With r2SCAN meta-GGA, we obtain for VWCr2 (Pmma, No. 51) an atomic volume of 13.9 Å³/atom.
Calculations on Fe4W2O9 (C2/c, No. 15) with r2SCAN+U yield an atomic volume of 11.3 Å³/atom.
Calculations on Sr2MnMoO6 (P21/c, No. 14) with r2SCAN+U yield an atomic volume of 12.8 Å³/atom. Measurements on it find a volume of 12.81 Å³/atom (diffraction).
With r2SCAN meta-GGA, we obtain for ZnMoN2 (R3m, No. 160) an atomic volume of 10.4 Å³/atom.
Calculations on Co8(AsPO7)(P2O7)3 (P1, No. 1) with r2SCAN+U yield an atomic volume of 11.2 Å³/atom.
Calculations on Lu2RuO6 (Pc, No. 7) with r2SCAN meta-GGA yield an atomic volume of 12.2 Å³/atom.
With r2SCAN+rVV10, we obtain for Cu2Se3 (P-3m1) (no spin) an atomic volume of 20.0 Å³/atom.
With r2SCAN+rVV10, we obtain for AgZnBSe3 (I-42d, No. 122) an atomic volume of 20.1 Å³/atom.
With r2SCAN meta-GGA, we obtain for Ti3CrC (P-4m2, No. 115) an atomic volume of 14.1 Å³/atom.
With r2SCAN+rVV10, we obtain for HoCCl6 (P-1, No. 2) an atomic volume of 24.2 Å³/atom.
With r2SCANh, we obtain for TlCd2AuS4 (I4/m, No. 87) an atomic volume of 23.8 Å³/atom.
With r2SCAN meta-GGA, we obtain for Sr3WCr2MnCu2 (P3m1, No. 156) an atomic volume of 25.2 Å³/atom.
With r2SCAN+rVV10, we obtain for GeNCl (Pca21) (no spin) an atomic volume of 19.5 Å³/atom.
With r2SCAN meta-GGA, we obtain for InRhVO6 (Pmmn, No. 59) an atomic volume of 12.1 Å³/atom.
Calculations on Ta3Bi5 (P4/mmm, No. 123) with r2SCAN+rVV10 yield an atomic volume of 28.0 Å³/atom.
With r2SCAN meta-GGA, we obtain for Cs2HgSn (Cmcm, No. 63) an atomic volume of 46.7 Å³/atom.